Simulation summary

With CHGNet 0.3.0 (machine-learned potential), we obtain for MnCoFe6 in Pmm2 (at 4 GPa) a mean atomic volume of 10.1 Å^3/atom.
Calculations on orthorhombic ordered Ge0.875Si0.125 in Pmn21 with PET-OMAD-S (machine-learned potential) yield a mean atomic volume of 22.3 Å^3/atom.
Calculations on hexagonal indium vanadium carbide InVC2 in P63mc with PBE yield a mean atomic volume of 14.2 Å^3/atom.
Experimentally, unstrained InGaO3 (P63/mmc) has a volume of 11.42 Å³/atom (diffraction). With PBEsol, we obtain for hexagonal InGaO3 in P63/mmc ([0001] axis strained uniaxially by +3%) a mean atomic volume of 11.7 Å^3/atom.